| Crystal | Symmetry | Case | Functional | Remark | Cell volume per atom [Å³ per atom] | expt. |
|---|---|---|---|---|---|---|
| cubic CsGaH₄ | F4̄3m | - | r2SCAN+D3(BJ) | - | 20 | - |
| beta-Si3N4 | P63/m | -1.5% uniaxial strain along [11-20] | DFT (r2SCAN) | - | 10 | unstrained Si3N4 (P63/m): volume = 10.42 Å³/atom (diffraction) |
| Hf2ScN | P63/mmc | -1.2% uniaxial strain along [11-20] | DFT (PBEsol) | - | 17 | - |
| trigonal Sc₃N₂ | P3̄m1 | - | PET-OMat-S (machine-learned potential) | - | 14 | - |
| orthorhombic Cd₇S₄Te₂Se | Imm2 | - | PET-MAD-S 1.6 (machine-learned potential) | - | 28 | - |
| monoclinic Ta₂NbRu₆Pt₃ | C2/m | at 4 GPa | r2SCAN+rVV10+SOC | - | 14 | - |
| Ti2InN | P63/mmc | - | DFT (PBEsol) | - | 14 | - |
| cubic Mn₂RhIn | F4̄3m | - | PET-OMat-S (machine-learned potential) | not the ground state | 16 | - |
| Ga6Se5S | P3m1 | - | r2SCAN+D3(BJ) | - | 24 | - |
| tetragonal Zr₄PdAg | I422 | - | DFT (r2SCAN) | - | 21 | - |
| tetragonal TiZrBi | I4/mmm | - | DFT (r2SCAN) | - | 22 | - |
| SrAgO2 | C2/m | - | DFT (LDA) | - | 15 | - |
| KScSe2 | P-3m1 | - | DFT (r2SCAN) | - | 26 | - |
| hexagonal ScNb₃ | P6₃/mmc | - | CHGNet 0.3.0 (machine-learned potential) | - | 20 | - |
| trigonal SrSnF₆ | P312 | - | DFT (r2SCAN) | - | 17 | - |
| cubic CH₄ | I4̄3m | at 1.5 GPa | rVV10 | doubtful: two programs disagree under rVV10 | 7 | - |